PtCe [No. 63] by RPBE → lattice constant a 3.899 Å, lattice constant b 11.258 Å, lattice constant c 4.441 Å [lab value: a = 3.884, b = 10.845, c = 4.516 Å (diffraction, on the paper's own axes)]
Li2Mo2O11Se2 [No. 31] by r²SCAN0 → lattice constant a 8.225 Å, lattice constant b 16.578 Å, lattice constant c 19.146 Å
SmCrO3 [Pnma] by HSEsol → lattice constant a 5.470 Å, lattice constant b 7.559 Å, lattice constant c 5.293 Å [lab value: a = 5.501, b = 7.645, c = 5.368 Å (polycrystal, 295 K, powder X-ray diffraction, on the paper's own axes)]
6H-B NiBa3Sb2O9 by PBE0 → lattice constant a 5.794 Å, lattice constant c 14.302 Å [lab value: a = 5.837, c = 14.392 Å (diffraction)]
HgBaSe2 [No. 26] by r²SCAN+D3 → lattice constant a 4.374 Å, lattice constant b 14.931 Å, lattice constant c 7.622 Å [lab value: a = 4.358, b = 14.881, c = 7.59 Å (153 K, diffraction, on the paper's own axes)]
InLi [No. 227] by BEEF-vdW → lattice constant a 6.951 Å [lab value: a = 6.789 Å (NaTl type)]
pyrite-type osmium diselenide by r2SCAN meta-GGA → lattice constant a 5.980 Å [lab value: a = 5.945 Å (pyrite type)]
SrGa2S4 (strontium thiogallate) [No. 70] by LAK → lattice constant a 12.375 Å, lattice constant b 20.821 Å, lattice constant c 21.163 Å [lab value: a = 12.222, b = 20.501, c = 20.843 Å (orthorhombic layered, single crystal, 293 K, Fddd setting, single-crystal XRD, on the paper's own axes)]
Sn2P2Se6 (tin selenohypodiphosphate) [No. 14] by DFT (PBEsol) → lattice constant a 6.841 Å, lattice constant b 7.631 Å, lattice constant c 11.494 Å, cell angle β 124.91 degrees [lab value: a = 6.81, b = 7.679, c = 11.706 Å (diffraction structure determination, on the paper's own axes)]
Os [P63/mmc] by optB86b-vdW → lattice constant a 2.744 Å, lattice constant c 4.331 Å [lab value: a = 2.73, c = 4.31 Å (hcp, 298 K)]
Tl3PS4 (thallium tetrathiophosphate) [No. 62] by r2SCAN meta-GGA → lattice constant a 8.908 Å, lattice constant b 10.944 Å, lattice constant c 9.103 Å [lab value: a = 8.733, b = 10.849, c = 8.959 Å (diffraction, on the paper's own axes)]
La3Si2 [No. 127] by r2SCAN meta-GGA → lattice constant a 7.961 Å, lattice constant c 4.468 Å [lab value: a = 7.87, c = 4.5 Å]
orthorhombic silver chromate by DFT (PBE) → lattice constant a 10.286 Å, lattice constant b 7.006 Å, lattice constant c 5.651 Å [lab value: a = 10.063, b = 7.029, c = 5.54 Å (on the paper's own axes)]
D024 ZrPd3 [P63/mmc] by DFT (PBE) → lattice constant a 5.684 Å, lattice constant c 9.343 Å [lab value: a = 5.623, c = 9.254 Å (TiNi3 type)]
In4Te3 [Pnnm] by DFT (PBEsol) → lattice constant a 12.688 Å, lattice constant b 15.340 Å, lattice constant c 4.474 Å [lab value: a = 12.756, b = 15.63, c = 4.441 Å (diffraction, on the paper's own axes)]
PbF2 [Fm-3m] by revPBE → lattice constant a 6.074 Å [lab value: a = 5.94 Å]
BaV6O11 [P63/mmc] by LAK → lattice constant a 5.860 Å, lattice constant c 13.400 Å
Tl2S [R3] by PBE+D3 → lattice constant a 12.322 Å, lattice constant c 18.080 Å [lab value: a = 12.2, c = 18.17 Å (diffraction)]
Ba3Gd2P4S16 [Pbcn] by r²SCAN+rVV10 → lattice constant a 19.131 Å, lattice constant b 10.272 Å, lattice constant c 12.658 Å [lab value: a = 19.127, b = 10.28, c = 12.648 Å (293 K, diffraction, on the paper's own axes)]
Au2HfAl [Fm-3m] by HSE06 hybrid DFT → lattice constant a 6.582 Å [lab value: a = 6.55 Å (Cu2AlMn type, from two-phase alloy of this nominal composition, X-ray powder diffraction)]
FeB-type YNi [Pnma] by HSEsol → lattice constant a 6.835 Å, lattice constant b 4.270 Å, lattice constant c 5.282 Å [lab value: a = 7.12 Å (single crystal, single-crystal rotation and Weissenberg X-ray photographs, on the paper's own axes)]
spinel zinc thiochromite by optB86b-vdW → lattice constant a 9.946 Å [lab value: a = 9.983 Å (cubic spinel, powder, 300 K, X-ray diffraction)]
In5RhCe [No. 123] by B3LYP → lattice constant a 4.768 Å, lattice constant c 7.715 Å [lab value: a = 4.652, c = 7.544 Å (single crystal, single-crystal X-ray diffraction)]
β-lithium gallate by r²SCAN0 → lattice constant a 5.367 Å, lattice constant b 6.311 Å, lattice constant c 4.971 Å [lab value: a = 5.402, b = 6.372, c = 5.007 Å (orthorhombic wurtzite-like, 300 K, Pna21 setting, on the paper's own axes)]
Na2ZnSn2S6 [Fdd2] by LAK → lattice constant a 13.133 Å, lattice constant b 24.057 Å, lattice constant c 7.304 Å [lab value: a = 12.951, b = 23.58, c = 7.285 Å (293 K, diffraction, on the paper's own axes)]
Sn3ZnCs2Se8 [No. 19] by rVV10 → lattice constant a 7.909 Å, lattice constant b 12.564 Å, lattice constant c 18.686 Å [lab value: a = 7.815, b = 12.653, c = 18.375 Å (293 K, diffraction, on the paper's own axes)]
Fe3Y [No. 166] by BLYP → lattice constant a 5.170 Å, lattice constant c 24.553 Å [lab value: a = 5.133, c = 24.6 Å (PuNi3 type)]
CsVO3 [Pbcm] by SCAN → lattice constant a 5.427 Å, lattice constant b 12.231 Å, lattice constant c 5.771 Å [lab value: a = 5.393, b = 12.249, c = 5.786 Å (diffraction, on the paper's own axes)]
pyrite-type platinum diantimonide [No. 205] by DFT (PBE) → lattice constant a 6.555 Å [lab value: a = 6.428 Å]
corundum-type Ta2Mg4O9 [No. 165] by HSE06 hybrid DFT → lattice constant a 5.153 Å, lattice constant c 14.027 Å [lab value: a = 5.165, c = 14.046 Å (diffraction)]
CdEuGeSe4 [No. 40] by optB86b-vdW → lattice constant a 10.635 Å, lattice constant b 10.469 Å, lattice constant c 6.710 Å [lab value: a = 10.752, b = 10.627, c = 6.674 Å (293 K, X-ray diffraction, on the paper's own axes)]
SrZrO3 (strontium zirconate) [No. 62] by HSE06 hybrid DFT → lattice constant a 5.827 Å, lattice constant b 8.193 Å, lattice constant c 5.779 Å [lab value: a = 4.101 Å (perovskite, on the paper's own axes)]